Computed values

Al<sub>3</sub>BN<sub>4</sub> [P-43m], (110) plane strained biaxially by +1% by DFT-PBEsol → E<sub>strain</sub> 2.947 meV per atom, ⟨σ<sub>∥</sub>⟩ (tension positive) 5.057 GPa
Ba<sub>3</sub>SiS<sub>5</sub> [I4/mcm] by r2SCAN+D3(BJ) (remark: without LO-TO splitting) → ω<sub>max</sub>(Γ) 548 1/cm
HfAgPtZn [I-4m2] by DFT-PBEsol (remark: without LO-TO splitting) → ω<sub>max</sub>(Γ) 155 1/cm
fluorite-type FeSi<sub>2</sub> by DFT-PBEsol → DOS near E<sub>F</sub> (about ±0.2 eV) 0.863 states/eV per atom, ⟨v<sub>F</sub>⟩ 4.116 10⁵ m/s
InHI [Immm] by DFT (r2SCAN) (remark: doubtful: it relaxed to a cell whose proportions differ from the given one's by over 8%; without LO-TO splitting) → ω<sub>max</sub>(Γ) 4370 1/cm
alpha-CuGaO<sub>2</sub>, (10-10) plane strained biaxially by +1% by DFT-PBEsol (remark: without LO-TO splitting) → ω<sub>max</sub>(Γ) 685 1/cm; vs experiment: unstrained CuGaO2 (rhombohedral delafossite, R-3m): highest zone-centre phonon 729 cm⁻¹ (Raman spectroscopy)
Ga2AlN3 [P31m] by HISS → calculated band gap 4.81 eV; vs experiment: Ga2AlN3 (alloy, P63mc): band gap 4.09 eV (film, photoluminescence peak)
TaTi4Al5 [P4/mmm] by hybrid DFT (HSE06) (remark: doubtful: it includes the strain energy of another functional's geometry) → enthalpy of formation -0.42 eV/atom
CuTaSn [P6<sub>3</sub>/mmc] by WC → DOS near E<sub>F</sub> (about ±0.2 eV) 0.823 states/eV per atom
CoCuAl [I4mm], ε_[110] = -3.6%, uniaxial by DFT-PBEsol → volume 11.4 Å³ per atom
Pt3TeSSe4 [P3m1] by HSEsol → calculated band gap 0.00 eV
K<sub>2</sub>NaH<sub>2</sub>F [Cm] by hybrid DFT (HSE06) → average electron effective mass 0.60 mₑ
Cu<sub>2</sub>CdSiSe<sub>2</sub>Te<sub>2</sub> [C2] by DFT (LDA) → average electron effective mass 0.06 mₑ
AgInGa<sub>4</sub>Te<sub>2</sub>S<sub>2</sub>Se<sub>4</sub> [P2] by optB88-vdW → enthalpy of formation -0.49 eV/atom
SnGe<sub>5</sub> [P3m1], at 4.5 GPa by GFN1-xTB (tight binding) → volume 24.1 Å³ per atom
Pd<sub>2</sub>In<sub>3</sub> [P-3m1], (0001) plane strained biaxially by -1.6% by optB86b-vdW → volume 19.8 Å³ per atom